compound  space group  case  functional  remark  result  lab value
Bi$_3$SSbTe$_5$  P1, no. 1  +0.75% shear strain between [010] and [100]  r2SCAN+D3(BJ)  -  energy relative to the unstrained cell 0.143 meV/atom; shear stress 0.189 GPa  -
diindium tritelluride  -  freestanding sheet  PET-OMat-S (machine-learned potential)  -  mean in-plane Young's modulus of the sheet 51.95 N/m  -
ordered In$_{0.5}$Ga$_{0.5}$Te  I222, no. 23  -  DFT-PBE  -  lattice constant a 7.006 Å; lattice constant b 8.395 Å; lattice constant c 8.490 Å; density 5.850 g/cm³; mean distance to the nearest neighbour 2.911 Å; shortest distance from Ga to its first shell of neighbours 2.693 Å  -
zinc aluminate spinel  -  -  DFT-PBEsol  -  lattice constant a 8.098 Å; density 4.587 g/cm³; mean distance to the nearest neighbour 1.922 Å  a = 8.085 Å (diffraction), density 4.62 g/cm³ (gahnite, 298 K, specific gravity)
Li2SnWO6  P4/m  -  PET-OMAD-S (machine-learned potential)  -  shear modulus (Hill average) 81.79 GPa; Young's modulus (Hill average) 206.3 GPa; elastic constant C11 215.1 GPa; elastic constant C12 111.5 GPa; elastic constant C13 57.63 GPa; elastic constant C33 442.1 GPa  -
ordered Rb$_{0.5}$K$_{1.5}$CrF$_6$  P$\bar{4}$m2, no. 115  -  PBE+U  -  formation energy -2.97 eV per atom  -
CGe$_2$  P$\bar{3}$m1, no. 164  -  DFT (r2SCAN)  -  volume 15.3 Å³ per atom  -
cubic strontium nickel tungstate  Fm$\bar{3}$m, no. 225  -  AM05  doubtful: it includes the strain energy of another functional's geometry  formation energy -2.39 eV per atom  -
rock-salt silver monofluoride  Fm$\bar{3}$m, no. 225  +2.25% biaxial strain in the (001) plane  WC  doubtful  density of states within about 0.2 eV of the Fermi level 0.181 states/eV per atom  -
Hg2AsBr  R3m  -  DFT-PBEsol  -  volume 31.3 Å³ per atom  -
AlN$_6$Sc$_5$  P$\bar{6}$m2, no. 187  -  r2SCAN+rVV10  without LO-TO splitting  highest zone-center phonon frequency 795 cm⁻¹  -
AlB$_3$N$_4$  Imm2, no. 44  at 2 GPa  PBE+D3(BJ)  -  calculated smallest direct gap 2.678 eV  -
GeS$_2$Sb$_2$Te$_2$  Cm, no. 8  -  DFT (LDA)  without LO-TO splitting  highest zone-center phonon frequency 297 cm⁻¹  -
cementite (triiron carbide)  Pnma, no. 62  -  DFT-PBEsol  -  formation energy -0.03 eV per atom  formation enthalpy 5.9 kcal/mol (cohenite)
niobia  Pbam, no. 55  -0.5% uniaxial strain along [010]  DFT (r2SCAN)  -  static dielectric constant 19.4  unstrained Nb2O5 (amorphous): static permittivity 41.4 (ac value)
AlIn$_2$N$_3$  Cmc2$_1$, no. 36  +3% biaxial strain in the (001) plane, other dimensions held  DFT-PBE  -  calculated band gap 0.35 eV  -